Calculated properties

tetragonal barium tungsten oxide, -2% (100) biaxial strain | SevenNet-0 (machine-learned potential) | volume per atom: 17.3 Å3/atom
ikunolite (Bi4S3) (space group R-3m) | r²SCAN+rVV10 | volume per atom: 28.6 Å3/atom [expt.: volume 27.83 Å³/atom (diffraction)]
SrSbAsO6 (space group P312), +4.5% shear strain between [1-100] and [0001] | TASK | onset of the high-absorption region (α ≥ 10/μm): 5.690 eV | R at 589 nm: 7.265 % | refractive index at 589 nm: 1.738 | k (589 nm): 0.000 | refractive index at 193 nm: 2.044 | k (193 nm): 0.457
InTlCs2Cl6 (space group P4/mmm) | PET-OMAD-S (machine-learned potential) | stiffness matrix element C44: 4.89 GPa | ν_VRH: 0.333 | polycrystalline P-wave velocity: 2.910 km/s | polycrystalline transverse sound velocity: 1.457 km/s | Debye temperature from elastic constants: 153.2 K
CaSbAsO6 (space group P312) | revTPSS | electron band mass: 0.41 mₑ
Na2Se (disodium selenide) (space group Pn-3m), at the lattice parameters of Ag2Se | PET-OMAD-S (machine-learned potential) | stiffness matrix element C11: 14.79 GPa | stiffness matrix element C12: 69.70 GPa | stiffness matrix element C44: -73.76 GPa
Co3CrS4 (space group P-43m) | BLYP (remark: doubtful: it includes the strain energy of another functional's geometry) | formation energy per atom: -0.43 eV per atom
Al4Ga3LiCa2 (space group P-4m2) | mBEEF | formation energy per atom: -0.35 eV per atom
ordered AlSe0.5S0.5, nanosheet | PBEsol | IP: 6.03 eV
wolframite InTaO4 (space group P2/c), -3% uniaxial strain along [100] | PET-OMat-S (machine-learned potential) | volume per atom: 12.4 Å3/atom [expt.: unstrained InTaO4 (P2/c): volume 11.98 Å³/atom (diffraction)]
ZrCrNi4Te6 (space group Pm) | rev-vdW-DF2 | total magnetic moment per atom: 0.07 μ_B/atom
Sc4C3P (space group R-3m) | r²SCAN+SOC | formation energy per atom: -0.65 eV per atom
Ga5RhU (space group P4/mmm), uniaxially strained by +1.6% along [100] | r2SCAN (remark: without LO-TO splitting) | highest optical phonon frequency at Γ: 254 1/cm
ScLa5Sb6 (space group C2/m) | OFR2 (remark: doubtful: it includes the strain energy of another functional's geometry) | formation energy per atom: -1.33 eV per atom
In2CuNi2 (space group P3m1) | MACE-MPA-0 (machine-learned potential) (remark: without LO-TO splitting) | highest optical phonon frequency at Γ: 228 1/cm
Y4SiPTeSe (space group Imma), C2/m ordering, 50% unlike pairs | TASK | computed band gap: 0.00 eV